First-principles data

At the HSE06@PBE level, In$_{2}$SeS (Cm, no. 8) (Cm site ordering, fraction of unlike pairs = 39%) shows a calculated energy band gap of 1.13 eV.

According to GGA-PBEsol, a sheet of BiSbTe3 has a calculated energy band gap of 0.73 eV.

According to HSE06@PBE, K2NiF4-type distrontium stannate (I4/mmm, no. 139) (under biaxial strain of -1.6% in the (110) plane) has a calculated energy band gap of 4.66 eV. When unstrained Sr2SnO4 (Cmce) is measured, the optical gap is 4.6 eV (roughly, at an unstated temperature, by optical absorption).

At the PBE0@PBE level, In$_{2}$GaAlAs$_{4}$ (I$\bar{4}$, no. 82) shows a calculated energy band gap of 1.62 eV.

According to GW (G₀W₀@PBE), Janus SnSSe (P3m1) has a calculated energy band gap of 1.37 eV. When SnSSe (alloy, P-3m1) is measured, the band gap is 1.59 eV (nanostructure, diffuse reflectance).

At the revPBE level, LaYLu$_{2}$O$_{6}$ (Pm, no. 6) (uniaxially strained by -2% along [100]) shows a calculated energy band gap of 3.59 eV.

According to GW (G₀W₀@PBE), gallium mononitride (P6$_{3}$/mmc, no. 194) has a calculated energy band gap of 1.83 eV. Experiment gives GaN (P63mc) a band gap of 3.34 eV.

According to GFN1-xTB (tight binding), Ge$_{2}$Si (Imma, no. 74) (shear strain of +1.5% between the [001] and [100] directions) has a calculated energy band gap of 0.16 eV.